DFT results

ordered Ge0.5Si2Sn0.5C2 (P3m1, No. 156), at a pressure of 6 GPa
functional: GFN1-xTB (tight binding)
atomic volume: 12.6 A^3/atom

CoPdGe2Si2 (R-3m, No. 166)
functional: RPBE
atomic volume: 16.4 A^3/atom

LiNbO3 (lithium niobate) (Amm2, No. 38)
functional: GGA-PBEsol
atomic volume: 12.3 A^3/atom
measured: LiNbO3 (R3c): volume = 10.61 Å³/atom (293 K, diffraction)

GaS (gallium(II) sulfide) (P6_3/mmc, No. 194)
functional: PBE+D3(BJ)
atomic volume: 17.8 A^3/atom

Co2NiSi6 (P-3m1, No. 164)
functional: LDA
atomic volume: 12.4 A^3/atom

3C-silicon carbide (F-43m, No. 216)
functional: rev-vdW-DF2
atomic volume: 10.4 A^3/atom
measured: volume = 10.35 Å³/atom (diffraction)

Sr2TiCrO6 (P4/mmm, No. 123)
functional: GGA-PBE
atomic volume: 11.8 A^3/atom

TiS (Cmcm)
functional: GGA-PBE
atomic volume: 14.9 A^3/atom
measured: TiS (R-3m): volume = 14.86 Å³/atom (diffraction)

K2HF (P4/mmm, No. 123), (110) in-plane biaxial strain of +2%
functional: GGA-PBEsol
atomic volume: 20.5 A^3/atom

SnPb2S3 (I4/mmm, No. 139)
functional: GGA-PBE
atomic volume: 26.4 A^3/atom

In2GaAsSb2 (P3m1), -1% uniaxial strain along [1-100]
functional: PET-OMat-S (machine-learned potential)
atomic volume: 31.9 A^3/atom

La2LuAlO6 (C2/m, No. 12), -2.4% [010] uniaxial strain
functional: GGA-PBEsol
atomic volume: 12.5 A^3/atom

CaHfSb2S2 (P4mm, No. 99)
functional: r²SCAN
atomic volume: 23.2 A^3/atom

bcc niobium, at a pressure of 4 GPa
functional: LAK
atomic volume: 18.9 A^3/atom
measured: Nb (Im-3m) at ambient pressure: volume = 18.07 Å³/atom (diffraction)

Y2NF2Br (P-6m2, No. 187)
functional: PET-MAD-S 1.6 (machine-learned potential)
atomic volume: 17.8 A^3/atom

NdFeNi4 (P-6m2), at 8 GPa
functional: GGA-PBEsol
atomic volume: 12.8 A^3/atom

ordered Ge0.9Si0.1 (R3m, No. 160), (0001) in-plane biaxial strain of -1.2%
functional: Tersoff (force field)
atomic volume: 21.9 A^3/atom

Cd7S2Se5 (Immm, No. 71), Immm chemical order, 29% hetero-pairs
functional: PET-MAD-S 1.6 (machine-learned potential)
atomic volume: 22.1 A^3/atom

wurtzite gallium nitride (P6_3mc, No. 186), (0001) in-plane biaxial strain of -1.5%
functional: r²SCAN
atomic volume: 11.4 A^3/atom
measured: unstrained GaN (P63mc): volume = 11.52 Å³/atom (diffraction)

HfSn3S8 (P2/m, No. 10), (001) in-plane biaxial strain of +0.5%
functional: PET-OMAD-S+D3(BJ) (machine-learned potential)
atomic volume: 21.1 A^3/atom

In2SbBi (P4mm, No. 99), (001) in-plane biaxial strain of +1.5%
functional: PBE+D3(BJ)
atomic volume: 28.7 A^3/atom

Cs2HgO2 (I4/mmm, No. 139), (001) in-plane biaxial strain of +1%
functional: GGA-PBE
atomic volume: 30.6 A^3/atom
measured: unstrained Cs2HgO2 (I4/mmm): volume = 27.46 Å³/atom (diffraction)

AlGa2Sb3 (P3m1, No. 156)
functional: r²SCAN
atomic volume: 29.1 A^3/atom

CoGe (cobalt monogermanide) (Pm-3m, No. 221)
functional: WC
atomic volume: 12.1 A^3/atom